crystal, symmetry, system, experiment, theory, result
hexagonal tantalum diboride, -, at 6 GPa, -, r²SCAN, DOS within ~0.2 eV of EF 0.313 states/eV per atom; average Fermi velocity 9.178 10⁵ m/s
ordered In0.25Al0.75P, "R3m, No. 160", -, -, DFT-LDA, average volume per atom 21.1 Å³ per atom
ordered In0.5Al0.5P, "P3m1, No. 156", -, -, GGA-PBEsol, density 3.709 g/cm3; mean NN distance 2.412 Å; lattice constant a 3.999 Å; cell parameter along the c axis 6.585 Å; P-site bond length averaged over the 4 nearest neighbours 2.458 Å
TaV, "Pm-3m, No. 221", -, -, LAK, DOS within ~0.4 eV of EF 1.423 states/eV per atom
SiGe, Pmma, -1% biaxial strain in the (001) plane, -, Tersoff (force field), average volume per atom 21.0 Å³ per atom
BaHgO2, "R-3m, No. 166", -, -, vdW-DF-C09, calculated smallest direct gap 2.965 eV
otavite (cadmium carbonate), "R-3c, No. 167", "+1.5% uniaxial strain along [0001], other dimensions held", -, HSE, calculated bandgap 4.70 eV
AlTi, "P63/mmc, No. 194", -, -, vdW-DF-cx, average volume per atom 16.6 Å³ per atom
B2 ZrRu, Pm-3m, at 6 GPa, -, GGA-PBEsol, dimensionless electron–phonon coupling λel-ph 0.171; electron mean free path at 300 K 31.99 nm
brucite MgH2O2, "P-3m1, No. 164", at 1.5 GPa, "MgH2O2 (brucite, trigonal, P-3m1) at ambient pressure: C33 = 46.3 GPa (single crystal, 300 K, Brillouin scattering), C44 = 21.7 GPa (single crystal, 300 K, Brillouin scattering)", PBE+D3(BJ), elastic stiffness c33 96.43 GPa; elastic stiffness c44 34.01 GPa; polycrystalline Poisson's ratio ν (Hill average) 0.212
RuZr3N4, "I4/mmm, No. 139", -, -, r²SCAN, formation energy from the elements -1.35 eV/atom
CuAu-ordered In0.5Ga0.5P, "P-4m2, No. 115", +1% biaxial strain in the (001) plane, -, AM05, average volume per atom 22.9 Å³ per atom
rock-salt scandium antimonide, "Fm-3m, No. 225", -, -, GGA-PBEsol, polycrystalline Poisson's ratio ν (Hill average) 0.277; longitudinal wave speed cL in a polycrystal 4.649 km s⁻¹; vt (polycrystal) 2.583 km s⁻¹; Debye characteristic temperature from elastic data 294.8 K
AuBaAs, "P-6m2, No. 187", -, -, MS2, calculated bandgap 0.00 eV
lonsdaleite silicon, -, +3% biaxial strain in the (10-10) plane, "unstrained Si (4H, P63/mmc): optical gap = 1.2 eV (single crystal)", B3LYP, calculated bandgap 1.34 eV
tungsten (W), -, +2% biaxial strain in the (111) plane, "W (Im-3m): product of resistivity and mean free path = 10.1 10⁻¹⁶ Ω m² (film, by Fuchs' model, Fuchs-Sondheimer fit of resistivity against thickness); unstrained W (Im-3m): plasma energy = 6.4 eV", DFT-LDA, DOS within ~0.2 eV of EF 0.472 states/eV per atom; average Fermi velocity 8.098 10⁵ m/s; direction-averaged Drude plasma frequency 7.855 eV; intraband plasma energy for polarisation parallel to the basal plane 7.801 eV; unscreened plasma frequency along c 7.964 eV; direction-averaged resistivity scaling figure of merit (ρ0λ) 7.861 10⁻¹⁶ Ω m²